{"compound": "Cu2O2Sr", "space_group": "I41/amd", "system": "+3% biaxial strain in the (100) plane", "method": "r2SCAN meta-GGA", "unit-cell parameter c [Å]": 10.14, "volumetric mass density [g cm⁻³]": 5.416, "average nearest-neighbour interatomic distance [Å]": 1.987, "minimum first-shell coordination distance d_min of O [Å]": 1.848, "longest O bond length in the first coordination shell [Å]": 1.864, "lattice strain Δd/d0 of the (100) planes [%]": -2.716, "observed": "unstrained Cu2O2Sr (I41/amd): a = 5.48, c = 9.82 Å, density 5.51 g/cm³ (single crystal, direct density measurement)"}
{"compound": "alpha-titanium trichloride", "system": "on the lattice of VCl3", "method": "HSE06 hybrid DFT", "largest local magnetic moment (spin contribution) [μ_B]": 0.887}
{"compound": "Co4NbPt", "space_group": "F-43m", "method": "GGA-PBEsol", "atomic volume [Å^3/atom]": 12.0}
{"compound": "SrLa2TaO6", "space_group": "R-3", "method": "LAK", "density of states within about 0.2 eV of the Fermi energy [states/eV per atom]": 0.468}
{"compound": "antifluorite Mg2Ge", "space_group": "Fm-3m", "method": "PET-OMat-S (machine-learned potential)", "compression modulus [GPa]": 51, "observed": "bulk modulus 54.6 GPa (single crystal, from measured single-crystal elastic constants)"}
{"compound": "MgO8P2Sn", "space_group": "C2/m", "method": "HSE06+BSE", "lowest direct exciton binding energy [eV]": 0.712, "BSE refractive index at 589 nm": 1.788}
{"compound": "AgCoTi2", "space_group": "I4/mmm", "method": "GGA-PBEsol", "magnetization M [μ_B/atom]": 0.13}
{"compound": "Nb11Ru", "space_group": "Immm", "system": "+3% uniaxial strain along [010], other dimensions held", "method": "r2SCAN meta-GGA", "average nearest-neighbour interatomic distance [Å]": 2.814, "minimum first-shell coordination distance d_min of Nb [Å]": 2.791, "longest Nb bond length in the first coordination shell [Å]": 3.482}
{"compound": "Ir7Sn", "space_group": "Fm-3m", "method": "SG4", "atomic volume [Å^3/atom]": 14.6}
{"compound": "zincblende magnesium selenide", "system": "-3% biaxial strain in the (001) plane", "method": "DSH", "calculated VBM–CBM gap [eV]": 4.51, "observed": "unstrained MgSe (zincblende, F-43m): band gap 4.0 eV"}
{"compound": "C2H4P4", "space_group": "Cc", "system": "at 1.5 GPa", "method": "r2SCAN+D3(BJ)", "atomic volume [Å^3/atom]": 14.4}
{"compound": "LiRhSnZr", "space_group": "F-43m", "method": "r2SCAN meta-GGA", "atomic volume [Å^3/atom]": 16.8}
{"compound": "delafossite ScCuO2", "space_group": "R-3m", "system": "+1.5% biaxial strain in the (0001) plane", "method": "PBEsol+U", "remark": "doubtful", "harmonic mean of the directional hole effective masses [m₀]": 1.895}
{"compound": "Ca2Cu2Zn", "space_group": "Immm", "method": "r2SCAN meta-GGA", "density of states within about 0.2 eV of the Fermi energy [states/eV per atom]": 0.572}
{"compound": "RuO4", "space_group": "C2/c", "system": "-2% biaxial strain in the (001) plane", "method": "r2SCAN+D3(BJ)", "E(ε) − E(0) [meV per atom]": 2.063, "mean biaxial stress (tension positive) [GPa]": -0.844}
{"compound": "Co3Fe5", "space_group": "Pmm2", "method": "GGA-PBEsol", "remark": "doubtful: it relaxed to a cell whose proportions differ from the given one's by over 8%", "magnetization M [μ_B/atom]": 0.51}